Experimentally, unstrained Na3Sb (P63/mmc) has a volume of 29.48 Å³/atom (diffraction). According to GGA-PBEsol, hexagonal Na₃Sb (biaxial ε_∥ = -2%, (0001) plane) has an atomic volume of 27.7 Å^3/atom.
Experimentally, Rb2O (Fm-3m) has a volume of 25.52 Å³/atom (diffraction). According to GGA-PBE, antifluorite Rb₂O has an atomic volume of 27.1 Å^3/atom.
When ZnSe (F-43m) is measured, the band gap is 2.7 eV (zincblende, 298 K). At the SCAN level, zinc-blende ZnSe (F-43m) shows a theoretical band gap E_g of 1.83 eV.
At the GGA-PBE level, InAlO₃ (R3m) (remark: without LO-TO splitting) shows a highest phonon wavenumber at q = 0 (without LO–TO splitting) of 631 1/cm.
In experiments on LaNi2P2 (I4/mmm), the resistivity is 152 μΩ cm (polycrystal, 300 K, four-probe ac). At the GGA-PBEsol level, LaNi₂P₂ (I4/mmm) shows a room-temperature resistivity of 23.1 uOhm cm.
At the GGA-PBEsol level, CaF2-type PtAl₂ shows a bulk modulus B_0 of 140 GPa.
At the PW91 level, FeAg3 (Pm-3m) (remark: not the ground state; doubtful: it includes the strain energy of another functional's geometry) shows a mixing energy relative to Ag and Fe in the Fm3̄m structure of 320.9 meV per atom.
At the rigid-ion Morse (force field) level, Mg2GeO4 (Fd-3m) (+2.25% biaxial strain in the (001) plane) shows a strain energy E_s of 7.838 meV per atom and a mean in-plane stress σ_∥ (positive = tensile) of 5.176 GPa.
In experiments on unstrained Cu2O (Pn-3m), the hole mass is 0.58 m_e (cyclotron resonance). At the GGA-PBEsol level, cuprite Cu₂O (biaxial ε_∥ = -0.5%, (001) plane) shows a hole effective mass (harmonic mean over directions) of 0.358 mₑ, a strain energy E_s of 0.121 meV per atom and a mean in-plane stress σ_∥ (positive = tensile) of -0.198 GPa.
At the PET-OMAD-S (machine-learned potential) level, InBN2 (P-4m2) shows an elastic tensor component C44 of 129.8 GPa, a Voigt-Reuss-Hill Poisson ratio ν_VRH of 0.266, an isotropic aggregate V_P of 7.604 km s⁻¹, a polycrystalline transverse sound velocity of 4.297 km s⁻¹ and a Θ_D (elastic) of 662.0 K.
At the GGA-PBEsol level, Ta₂VN₃ (P6̄m2) (remark: doubtful) shows a density of states N(E) averaged over approximately E_F ± 0.2 eV of 0.075 states/eV per atom.
According to PET-OMAD-S (machine-learned potential), YPt2Sn (Fm-3m) has a lowest zone-centre optic mode frequency (negative when imaginary) of 35.74 1/cm.